Computed values

1. Pd2Te3 (R-3m), (10-11) surface, 14.3 Å film: DFT (PBEsol) E_vac − EF 4.83 eV
2. CdPb4S5 (I4/m): DFT-LDA average electron effective mass 0.20 m_0
3. Cu4Ca2GeAs3 (P-4m2): DFT-LDA D(E) averaged from about 0.4 eV below to about 0.4 eV above EF 0.284 states/eV per atom
4. In8PAs6Sb (Fmm2), neutral Li interstitial, 32-atom cell, from the pure elements: HSE06 hybrid DFT (remark: doubtful: it includes the strain energy of another functional's geometry) ΔEf 0.09 eV
5. Al2In2PAs3 (Cmm2): DFT (PBEsol) cell volume per atom 24.7 Å3/atom
6. Sc7Y3, (100)-oriented slab, about 8 Å thick ({110} on the underlying cubic axes), with Ti for the outermost Sc: HSE06 hybrid DFT net magnetic moment μ 0.49 Bohr magnetons per atom
7. GaInSe2 (Imm2): HSE06+D3 a 3.883 angstrom, b lattice parameter 33.62 angstrom, length of lattice vector c 6.762 angstrom, density 5.154 g/cm³, mean nearest-neighbour (NN) spacing 2.504 angstrom, average layer-to-layer distance 8.406 angstrom
8. Ta4Mo3 (R-3m), neutral Ta-on-Mo antisite (next to 1 Mo and 7 Ta), 28-atom cell, Mo-rich: PET-MAD-S 1.6 (machine-learned potential) ΔEf 0.73 eV
9. CdZnMg2SSe3 (Cm): HSE06 hybrid DFT theoretical band gap Eg 2.60 eV
10. tetragonal scheelite BiVO4 (I41/a), Zn substituting for Bi, 1 in 4: r2SCAN meta-GGA a 5.038 angstrom, length of lattice vector c 11.44 angstrom, avg. dopant–NN distance (8 neighbors) 2.384 angstrom, atomic volume change ΔΩ/Ω0 -4.793 %
11. Sr4RuGaO8 (Cmmm), neutral Sr vacancy (site 1 of 2), 28-atom cell: PBEsol+DMFT (remark: not the ground state) max. long-lived d moment (PM state) 1.482 μB, maximum equal-time d-shell moment 2.125 μB
12. Sn3S2Se4 (P-3m1), P-for-S substitution, 1 in 8: r²SCAN+D3(BJ) total spin moment ms of the cell 1 μB, max. atomic spin moment ms 0.275 μB
13. O2I (P2_1/c), neutral O vacancy (site 4 of 4), 24-atom cell, O-rich: SevenNet-l3i5+D3(BJ) (machine-learned potential) ΔEf 1.25 eV
14. Ni4CoHf (F-43m): PBEsol+DMFT max. long-lived d moment (PM state) 1.536 μB, maximum equal-time d-shell moment 1.814 μB
15. GaPd2Ba (P6_3/mmc): HISS theoretical band gap Eg 0.00 eV
16. Al3Ti8 (C2/m), Ga-for-Al substitution (next to 12 Ti), 1 in 9: HSE06 hybrid DFT substitutional energy -0.27 eV
17. CaScBi2 (R-3m), Sb substituting for Bi, 1 in 14: HSE06 hybrid DFT substitutional energy -0.39 eV
18. Au14ZnIn (P4/mmm), neutral H interstitial, 32-atom cell, from the pure elements: optB86b-vdW (remark: doubtful: it includes the strain energy of another functional's geometry) ΔEf 0.87 eV
19. SnGd3O (C222), In-for-Sn substitution, 1 in 6: DFT (PBEsol) a 6.748 angstrom, b lattice parameter 6.747 angstrom, length of lattice vector c 4.746 angstrom, avg. dopant–NN distance (12 neighbors) 3.376 angstrom, atomic volume change ΔΩ/Ω0 0.127 %
20. Ti2NAs (R3m), (11-20) surface, 7.8 Å film: r²SCAN+D3(BJ) D(E) averaged from about 0.2 eV below to about 0.2 eV above EF 0.423 states/eV per atom
21. Nb3Ti3Zr, (001)-oriented slab, about 15 Å thick (on the ordered crystal's own axes), with Ta for the outermost Zr: OFR2 D(E) averaged from about 0.2 eV below to about 0.2 eV above EF 1.398 states/eV per atom
22. magnesium tantalate (MgTa2O6) (P4_2/mnm), Sb-for-Ta substitution, 1 in 8: r²SCAN+D3(BJ)-ATM theoretical max. energy gap near EF 3.441 eV, theoretical HOMO-LUMO gap 3.441 eV; vs observed: MgTa2O6 (P42/mnm): optical gap 4.28 eV (at an unstated temperature, from the absorption edge in transmission, on a single crystal)
23. strontium selenate (SrSeO4) (P2_1/c): HSE06 hybrid DFT theoretical band gap Eg 6.06 eV
24. Co2Fe (R3m): mBEEF D(E) averaged from about 0.4 eV below to about 0.4 eV above EF 0.674 states/eV per atom, electron spin polarization in an energy window around EF -62.03 %, max. atomic spin moment ms 3.045 μB
25. HfLaGe3 (P6_3/mmc): SOGGA (remark: doubtful: it includes the strain energy of another functional's geometry) E_f -0.76 eV/atom
26. NdIrSi3 (I4mm), (100) surface, 4.2 Å film: DFT (PBEsol) net magnetic moment μ 0.69 Bohr magnetons per atom
27. FeMo4Ta5 (P4/mmm), neutral Fe vacancy, 40-atom cell: r2SCAN meta-GGA (remark: doubtful) total spin moment ms of the cell 1.59 μB
28. Ru7Mo3Nb4 (P2/m), W-for-Mo substitution (8-fold site), 1 in 6: HSE06 hybrid DFT substitutional energy -0.26 eV
29. Rh3Cr2 (I4/mmm): AM05 D(E) averaged from about 0.4 eV below to about 0.4 eV above EF 1.065 states/eV per atom
30. Zn2Cd4S3Te3 (P1), Ag-for-Cd substitution (site 3 of 4), 1 in 8: r2SCAN meta-GGA substitutional energy 1.59 eV
31. W6NbTa5 (Immm): PET-MAD-S 1.6 (machine-learned potential) modulus of rigidity (Hill average) 57.98 GPa, polycrystalline Young's modulus (Hill) 157.1 GPa, Hill-averaged Poisson ratio 0.355, longitudinal sound velocity vl (polycrystalline) 3.868 km/s, isotropic aggregate VS 1.834 km/s, Debye temperature ΘD from the average sound velocity 239.6 K
32. AlAg6 (I4/mmm): DFT (PBEsol) E_f -0.04 eV/atom